DFT (r2SCAN) predicts that ordered W0.25Mo0.75Te2 (Pmm2, No. 25) has a theoretical maximum gap around the Fermi energy of 0.859 eV and a theoretical E_gap (HOMO-LUMO) of 0.859 eV. DFT (PBEsol) predicts that the neutral Sc vacancy (site 2 of 3) in Sc5InN6 (P2/m, No. 10) (24 atoms/cell) has a theoretical maximum gap around the Fermi energy of 1.070 eV and a theoretical E_gap (HOMO-LUMO) of 0.000 eV. PBE+D3(BJ) predicts that Al4PAs2Sb (R3m, No. 160) has a theoretical maximum gap around the Fermi energy of 0.494 eV and a theoretical E_gap (HOMO-LUMO) of 0.494 eV. PW91 predicts that SnGe2SeTe2 (P3m1, No. 156) has a theoretical maximum gap around the Fermi energy of 0.396 eV and a theoretical E_gap (HOMO-LUMO) of 0.396 eV. WC predicts that a neutral Sb-on-Al antisite in InAl2AsSb2 (I-4m2) (30-atom cell) has a theoretical maximum gap around the Fermi energy of 0.393 eV and a theoretical E_gap (HOMO-LUMO) of 0.393 eV. In the lab, unstrained AlPO4 (phase not stated) shows an optical gap of 8.1 eV. PBEsol+D3 predicts that AlPO4 (I-4) (under -1.5% of biaxial strain in the (001) plane) has a theoretical maximum gap around the Fermi energy of 6.123 eV and a theoretical E_gap (HOMO-LUMO) of 6.123 eV. hybrid DFT (HSE06) predicts that a neutral native Mg interstitial in MgZn2Se3 (P3m1, No. 156) (24 atoms/cell) has a theoretical maximum gap around the Fermi energy of 1.031 eV and a theoretical E_gap (HOMO-LUMO) of 0.616 eV. DFT (PBEsol) predicts that a Nb substitutional on Mo in K3Mo2O7I (P63/mmc, No. 194) (1/4 substitution) has a theoretical maximum gap around the Fermi energy of 2.045 eV and a theoretical E_gap (HOMO-LUMO) of 0.487 eV. When AlN (adamantine, P63mc) is measured, the band gap is 6.2 eV (300 K). HSE06@PBE predicts that layered hexagonal AlN (P63/mmc) has a theoretical maximum gap around the Fermi energy of 4.518 eV and a theoretical E_gap (HOMO-LUMO) of 4.518 eV. DFT (PBE) predicts that the neutral As vacancy (site 1 of 6) in Ga5Al2PAs6 (R3m, No. 160) (42 atoms/cell) has a theoretical maximum gap around the Fermi energy of 0.232 eV and a theoretical E_gap (HOMO-LUMO) of 0.000 eV. HSE06@PBE predicts that ordered Sn0.25Si0.75 (P-4m2, No. 115) has a theoretical maximum gap around the Fermi energy of 0.718 eV and a theoretical E_gap (HOMO-LUMO) of 0.718 eV. Experiment gives undoped ZnIn2Te4 (I-4) a band gap of 1.4 eV (roughly, a direct gap, at an unstated temperature, by optical absorption). DFT (PBEsol) predicts that the neutral In vacancy (site 1 of 2) in defect chalcopyrite ZnIn2Te4 (35 atoms/cell) (remark: doubtful: the moment doesn't fit the electron count, so bands are partly filled on this k-mesh) has a theoretical maximum gap around the Fermi energy of 0.786 eV and a theoretical E_gap (HOMO-LUMO) of 0.000 eV. B3LYP predicts that a Bi substitutional on Ti (site 3 of 3) in Ba2SrTi3O9 (P3m1, No. 156) (1/6 substitution) has a theoretical maximum gap around the Fermi energy of 1.771 eV, a theoretical E_gap (HOMO-LUMO) of 1.363 eV, a cell spin magnetic moment of 1 Bohr magnetons and a max. atomic spin moment ms of 0.194 Bohr magnetons. r2SCAN+rVV10 predicts that SnC (P63mc) has a theoretical maximum gap around the Fermi energy of 1.054 eV and a theoretical E_gap (HOMO-LUMO) of 1.054 eV. DFT (r2SCAN) predicts that a W substitutional on Nb in Li2BiNbO6 (R-3, No. 148) (1/4 substitution) has a theoretical maximum gap around the Fermi energy of 1.134 eV and a theoretical E_gap (HOMO-LUMO) of 0.000 eV. HSE06@PBE gives La3YO6 (P3m1) a theoretical maximum gap around the Fermi energy of 5.712 eV and a theoretical E_gap (HOMO-LUMO) of 5.712 eV. DFT (LDA) predicts that HfSSe (P-3m1, No. 164) has a theoretical maximum gap around the Fermi energy of 0.408 eV and a theoretical E_gap (HOMO-LUMO) of 0.408 eV. DFT (PBEsol) gives a neutral Zn vacancy (site 1 of 4) in MgCdZn4O6 (P3m1) (36-atom cell) (remark: doubtful: the moment doesn't fit the electron count, so bands are partly filled on this k-mesh) a theoretical maximum gap around the Fermi energy of 0.682 eV and a theoretical E_gap (HOMO-LUMO) of 0.000 eV. r2SCAN0 gives Mg4TeSe3 (P-43m) a theoretical maximum gap around the Fermi energy of 4.006 eV and a theoretical E_gap (HOMO-LUMO) of 4.006 eV. HSEsol predicts that SnPtS4 (P3m1) has a theoretical maximum gap around the Fermi energy of 1.359 eV and a theoretical E_gap (HOMO-LUMO) of 1.359 eV. DFT (PBE) predicts that the neutral Co vacancy in Na2CoSnO4 (C2/m, No. 12) (32 atoms/cell) has a theoretical maximum gap around the Fermi energy of 0.380 eV and a theoretical E_gap (HOMO-LUMO) of 0.000 eV. HSEsol gives an Ag substitutional on Ca in SrCaAsI (Pmm2, No. 25) (doped with 12.5% silver, biaxially strained by +1% in the ordered crystal's own (001) plane) a theoretical maximum gap around the Fermi energy of 0.958 eV, a cell spin magnetic moment of 1 Bohr magnetons and a max. atomic spin moment ms of 0.131 Bohr magnetons. When W0.75Mo0.25S2 (alloy, P63/mmc) is measured, the optical gap is 1.9 eV (1 layer, reflectance contrast at room temperature). PBE0 predicts that neutral S on the W site (site 2 of 3) in ordered W0.75Mo0.25S2 (Pmm2, No. 25) (24 atoms/cell) (remark: doubtful) has a theoretical maximum gap around the Fermi energy of 1.094 eV. PBEsol0 predicts that Sc3InGa2N6 (Cm) has a theoretical maximum gap around the Fermi energy of 3.239 eV and a theoretical E_gap (HOMO-LUMO) of 3.239 eV. DFT (r2SCAN) gives the neutral Cd vacancy in ordered Cd0.5Zn0.5Te (R3m, No. 160) (28 atoms/cell) (remark: doubtful: the moment doesn't fit the electron count, so bands are partly filled on this k-mesh) a theoretical maximum gap around the Fermi energy of 1.258 eV and a theoretical E_gap (HOMO-LUMO) of 0.000 eV. DFT (PBE) gives an In substitutional on Y (site 1 of 2) in Y2GaAlO6 (R3, No. 146) (1/8 substitution) a theoretical maximum gap around the Fermi energy of 3.733 eV and a theoretical E_gap (HOMO-LUMO) of 3.733 eV. PBE0@PBE predicts that Y4MgZnSe8 (I-4m2, No. 119) has a theoretical maximum gap around the Fermi energy of 2.287 eV and a theoretical E_gap (HOMO-LUMO) of 2.287 eV. DFT (r2SCAN) predicts that cristobalite-type BPO4 (I-4, No. 82) has a theoretical maximum gap around the Fermi energy of 8.114 eV and a theoretical E_gap (HOMO-LUMO) of 8.114 eV. DFT (PBEsol) predicts that a neutral O interstitial in PbCdSSe (R3m) (28-atom cell) has a theoretical maximum gap around the Fermi energy of 0.657 eV and a theoretical E_gap (HOMO-LUMO) of 0.657 eV. In the lab, GaP0.5As0.5 (alloy, F-43m) shows a band gap of 2.05 eV. DFT (PBE) predicts that CuAu-ordered Ga2PAs (P-4m2) has a theoretical maximum gap around the Fermi energy of 1.177 eV and a theoretical E_gap (HOMO-LUMO) of 1.177 eV. hybrid DFT (HSE06) gives ordered Sn0.25Si0.75O2 (Cmmm, No. 65) a theoretical maximum gap around the Fermi energy of 5.312 eV and a theoretical E_gap (HOMO-LUMO) of 5.312 eV. PBE0 predicts that Mo3WS8 (Imm2) has a theoretical maximum gap around the Fermi energy of 1.896 eV and a theoretical E_gap (HOMO-LUMO) of 1.896 eV.